With HSE06+BSE, we obtain for Ga2AlN3 (I-4m2) (+1.6% uniaxial strain along [110], other dimensions held) a BSE refractive index at 589 nm of 2.360. Calculations on cubic diamond (C) (+1.2% strain applied along the [111] axis) with HSE06+BSE yield a BSE refractive index at 589 nm of 2.523. In experiments on unstrained C (diamond, Fd-3m), the refractive index is 2.418 (at 589 nm, mean value). Calculations on Cu2ZnI4 (No. 121) with G0W0+BSE yield a BSE refractive index at 589 nm of 2.511. With HSE06+BSE, we obtain for θ-Al2O3 (under 3 GPa) a BSE refractive index at 589 nm of 1.789. When Al2O3 (corundum, R-3c) at ambient pressure is measured, the refractive index is 1.768 (at 589.3 nm, birefringent). Calculations on rock-salt BaO (Fm-3m) (+0.8% uniaxial strain along [001]) with HSE06+BSE yield a BSE refractive index at 589 nm of 2.155. In experiments on unstrained BaO (rock-salt, Fm-3m), the refractive index is 1.98 (at 589 nm). Calculations on Ba2HFI2 (P-4m2) with HSE06+BSE yield a BSE refractive index at 589 nm of 2.256. With HSE06+BSE, we obtain for ordered Mg0.75Zn0.25O (No. 221) a BSE refractive index at 589 nm of 1.869. Calculations on Zn2SiO4 (I-42m) (-0.5% uniaxial strain along [001]) with HSE06+BSE yield a BSE refractive index at 589 nm of 1.823. Experiment gives unstrained Zn2SiO4 (willemite, R-3) a refractive index of 1.691 (at 589 nm). Calculations on ordered Mg1.5Zn0.5SnO4 (No. 164) with HSE06+BSE yield a BSE refractive index at 589 nm of 2.025. With HSE06+BSE, we obtain for BN (No. 216) (-1% (111) biaxial strain) a BSE refractive index at 589 nm of 2.241. In experiments on unstrained BN (F-43m), the refractive index is 2.1 (300 K, infrared). With HSE06+BSE, we obtain for CdLaLuSiO6 (No. 146) a BSE refractive index at 589 nm of 2.133. With HSE06+BSE, we obtain for rock-salt AlN (+1.2% (001) biaxial strain) a BSE refractive index at 589 nm of 2.376. As measured, unstrained AlN (phase not stated) has a refractive index of 2.2 (visible light).